First-principles data

When beta′-Mg₉Si₅ is calculated with r2SCANh, the V/N is 19.3 Å^3/atom. We ran r²SCAN on monoclinic beryllium iron oxide Be₁₅FeO₁₆ in Cm, #8 and found that its V/N is 7.2 Å^3/atom. We ran LDA on hexagonal erbium copper aluminum silicide Er₃CuAl₃Si₂ in P6̄2m, #189 and found that its V/N is 17.7 Å^3/atom. We ran r²SCAN on monoclinic Zr₃₂BN₄₀ in Cm, #8 (without spin polarization) and found that its V/N is 13.1 Å^3/atom. We ran r2SCAN+rVV10 on rhombohedral HgCdTeS in R3m, #160 and found that its V/N is 29.7 Å^3/atom. We ran r²SCAN on rhombohedral strontium bismuth oxide Sr₄BiO₆ in R3̄c, #167 and found that its V/N is 16.5 Å^3/atom. When BaMnO3 (P63/mmc) is measured, the volume is 13.54 Å³/atom (diffraction). When cubic BaMnO₃ is calculated with r2SCAN+U, the V/N is 11.9 Å^3/atom. We ran r²SCAN on GdAuZn2 in Fm-3m and found that its V/N is 18.1 Å^3/atom. We ran r²SCAN on monoclinic ZnAl₂Se₂S₂ in C2, #5 and found that its V/N is 22.5 Å^3/atom. When orthorhombic MgSiN₂ is calculated with r²SCAN, the V/N is 10.6 Å^3/atom. Experiment gives ZrVSi (P4/nmm) a volume of 16.41 Å³/atom (diffraction). When tetragonal zirconium vanadium silicide ZrVSi in P4/nmm, #129 is calculated with r²SCAN, the V/N is 16.3 Å^3/atom. When BaZnS2 in Pnma is calculated with r²SCAN, the V/N is 24.9 Å^3/atom.